DFT results

Q: What does r2SCAN meta-GGA give for Ti12O23 (C2/m)?
A: The volume is 11.3 A^3/atom.

Task: estimate the r2SCAN meta-GGA result for Ni4GeSi (P-6m2).
Answer: rigidity modulus 59 GPa and Young's modulus E 161 GPa

Q: What does r2SCAN meta-GGA give for CaMn2As2 (P-3m1)?
A: The bulk modulus is 59 GPa.

Task: estimate the r2SCAN meta-GGA result for the (001) surface plane of PaTa (P4/nmm, no. 129).
Answer: surface energy γ 1.91 J/m2

Task: estimate the r2SCAN+rVV10 result for InGaTiO5 (P2_1/c, no. 14).
Answer: enthalpy of formation -2.49 eV/atom

Q: What does HSE06 hybrid DFT give for Ac2Sn2O7 (Fd-3m, no. 227)?
A: The volume is 14.7 A^3/atom.

Q: What does r2SCAN meta-GGA give for Y3Sb (P4_2/n, no. 86)?
A: The volume is 30.0 A^3/atom.

Q: What does r2SCAN+U give for a neutral oxygen vacancy defect in NiGe(OH)6 (P-1, no. 2) (oxygen chemical potential at its upper limit)?
A: The ΔEf is 3.99 eV.

Task: estimate the the study of doping limits (r2SCAN, against HSE06's band edges) result for Lu2ZnSe4 (P63mc).
Answer: p-type doping limit relative to the valence band maximum 0.07 eV and n-type doping limit (E_CBM − EF) -0.26 eV

Q: What does r2SCAN+rVV10 give for TcIn15Al16Sb31Te (Cm, no. 8)?
A: The magnetic moment per atom is 0.08 μB per atom.

Q: What does r2SCAN meta-GGA give for ScGe4Te2 (R-3m, no. 166)?
A: The volume is 26.9 A^3/atom.

Task: estimate the r2SCAN+U result for Ba2ThN2 (R-3m).
Answer: rigidity modulus 14 GPa and Young's modulus E 39 GPa

Q: What does r2SCAN meta-GGA give for KLa4AlTiTa4O20 (P-1, no. 2)?
A: The volume is 15.3 A^3/atom.

Q: What does r2SCAN meta-GGA give for the (0001) surface plane of NiPt (R-3m, no. 166) (remark: on the Ni side of (0001), next to Ni)?
A: The Ea(H2O* dissociation, r2SCAN) is 0.47 eV, the H2O dissociation TS energy (r2SCAN) is -0.2 eV and the r2SCAN energy of H2O fragments coadsorbed on neighboring sites is -2.15 eV.

Q: What does r2SCAN meta-GGA give for the (100) surface of NaBa24N8F23 (Cm)?
A: The surface energy γ is 0.22 J/m2.

Q: What does r2SCAN meta-GGA give for Hf2WSi2 (P4/mbm, no. 127)?
A: The rigidity modulus is 126 GPa and the Young's modulus E is 310 GPa.

Task: estimate the r2SCAN meta-GGA result for CoNi4BiSb4 (Cmcm, no. 63).
Answer: enthalpy of formation -0.15 eV/atom

Task: estimate the r2SCAN meta-GGA result for Sc2Se (P4/nmm).
Answer: enthalpy of formation -1.08 eV/atom

Q: What does r2SCAN meta-GGA give for the (210) surface of Os2FeSb (Fm-3m)?
A: The surface energy γ is 1.32 J/m2.

Task: estimate the r2SCAN meta-GGA result for Ba2CaO2I2 (I4/mmm, no. 139).
Answer: enthalpy of formation -2.62 eV/atom

Task: estimate the r2SCAN meta-GGA result for Rb2NiAs2 (Cmcm, no. 63).
Answer: crystallographic density Dx 4.34 g/cm^3, ΔE vs. competing phases -27 meV per atom and energy of cohesion 2.90 eV/atom

Q: What does r2SCAN+rVV10 give for the (011) surface of Cs2Cd3S4 (Ibam)?
A: The surface energy γ is 0.47 J/m2.

Task: estimate the HSE06 hybrid DFT result for Sr2(CN2)F2 (Cmce, no. 64).
Answer: computed VBM–CBM gap 5.20 eV

Q: What does HSE06 hybrid DFT give for Hg4SeS3 (Pmn2_1, no. 31)?
A: The computed smallest valence-to-conduction band separation at the same k-point is 0.30 eV and the computed Eg (with SOC) is 0.28 eV.

Task: estimate the HSE06 hybrid DFT result for Li6SrHf2Zr2N8 (R-3m, no. 166).
Answer: computed smallest valence-to-conduction band separation at the same k-point 2.69 eV and computed Eg (with SOC) 1.80 eV

Task: estimate the r2SCAN meta-GGA result for the (111) surface plane of BaFeO3 (I4/mmm, no. 139).
Answer: surface energy γ 0.82 J/m2

Q: What does DFT (PBEsol) give for Na3GaWN4 (Pnna, no. 52)?
A: The crystallographic density Dx is 4.64 g/cm^3 and the ΔE vs. competing phases is 162 meV per atom.

Q: What does r2SCAN+rVV10 give for NiZnAs (F-43m)?
A: The rigidity modulus is 32 GPa and the Young's modulus E is 88 GPa.

Task: estimate the PBEsol ΔSCF, scaled to measurement result for C-type lutetium disilicate.
Answer: predicted lowest Ce³⁺ 4f → 5d excitation energy 3.54 eV

Task: estimate the r2SCAN+rVV10 result for the (110) surface of LiSr10Au3O15 (Cm) (remark: may be polar).
Answer: surface energy γ 1.05 J/m2

Q: What does r2SCAN meta-GGA give for NbB3O7 (Cm, no. 8)?
A: The volume is 9.2 A^3/atom.

Task: estimate the r2SCAN meta-GGA result for SrHfN2 (P6_3/mmc, no. 194).
Answer: enthalpy of formation -1.60 eV/atom